Formula	Space group	System	Method	Remark	Result	lab value
Mg2TiSnO6	R3	-2.4% biaxial strain in the (10-10) plane	LDA+U	-	theoretical lowest direct bandgap 3.284 eV	-
KAuO$_2$	Cmcm	+2% uniaxial strain along [001], other dimensions held	PBE	-	longitudinal stress in uniaxial tension (+) or compression (−) 3.336 GPa	-
InSc$_5$N$_6$	Cm	-	LDA	-	theoretical energy band gap 1.0 eV	-
SnGeSb$_4$Se$_8$	R$\bar{3}$m	-	LDA	doubtful: it includes the strain energy of another functional's geometry	formation energy -0.2 eV atom⁻¹	-
Ti$_2$InN MAX phase	-	-	PBEsol	-	mean density of states in a window of roughly ±0.2 eV centred on E$_F$ 0.564 states/eV per atom	-
Zr$_2$Al	I4/mcm	-	LDA	-	mean density of states in a window of roughly ±0.2 eV centred on E$_F$ 1.099 states/eV per atom	-
Sn4S5Se3	P3m1	+1.6% biaxial strain in the (0001) plane	PBE+D3(BJ)	-	atomic volume 24 Å3/atom	-
Sc$_3$HfRu$_8$	R3m	-	PET-OMat-S (machine-learned potential)	-	softest optical mode frequency at q = 0 (negative if unstable) 71.14 cm⁻¹	-
GeSiCSn	Cm	-	PBE	-	a-axis lattice constant 12.78 Å; unit-cell parameter b 3.524 Å; c-axis length 7.003 Å; calculated density 4.968 g/cm^3; mean NN distance 2.089 Å; conventional-cell β 101.0 °	-
ZrTiSn$_2$S$_8$	P2/m	-	LDA	-	mean density of states in a window of roughly ±0.4 eV centred on E$_F$ 0.199 states/eV per atom	-
PbSi$_4$C$_5$	R3m	-	HSE06	-	theoretical energy band gap 1.2 eV	-
K$_2$SnCl$_6$	P2$_1$/c	+0.8% biaxial strain in the (010) plane	PBEsol	-	atomic volume 28 Å3/atom	unstrained K2SnCl6 (P4/mnc): volume 27.61 Å³/atom (diffraction)
CoNiZnSn	P4mm	-2.4% biaxial strain in the (001) plane	PBE	-	a-axis lattice constant 3.032 Å; c-axis length 5.939 Å; calculated density 9.177 g/cm^3; mean NN distance 2.582 Å; d$_{min}$(Zn–first shell) 2.564 Å; maximum first-shell Zn–neighbour separation r$_{max}$ 3.032 Å	-
CuZn	Pm-3m	on the lattice of AuZn	PET-OMat-S (machine-learned potential)	-	Hill shear modulus 11.90 GPa; VRH-averaged elastic modulus E 31.50 GPa; elastic tensor component C$_{11}$ 31.33 GPa; elastic tensor component C$_{12}$ 29.01 GPa; elastic tensor component C$_{44}$ 34.28 GPa; VRH Poisson's ratio 0.324	unstrained CuZn (Pm-3m): shear modulus 36.9 GPa (298 K, Hill average of single-crystal elastic constants, ultrasonic), C11 129 GPa (298 K, adiabatic), C12 109.7 GPa (298 K, adiabatic), Poisson's ratio 0.356 (298 K, adiabatic, Hill average of single-crystal elastic constants, ultrasonic); unstrained CuZn (bcc): Young's modulus 98.067 GPa (polycrystal); unstrained CuZn (bcc, Pm-3m): C44 82.4 GPa (single crystal, ordered)
Hf2MnNi	P4/mmm	on the lattice of Hf2RuNi	AM05	-	mean density of states in a window of roughly ±0.2 eV centred on E$_F$ 0.767 states/eV per atom; mean Fermi velocity ⟨v$_F$⟩ 3.448 10⁵ m/s	-
CdRuPBi	R3m	-	LDA	doubtful: it includes the strain energy of another functional's geometry	formation energy 0.1 eV atom⁻¹	-